First-principles data

Measurements on unstrained InRh (Pm-3m) find a volume of 16.32 Å³/atom (diffraction).
Task: estimate the DFT (LDA) result for B2 InRh (biaxially strained by -3% in the (001) plane).
Answer: V/N 15.8 Å^3/atom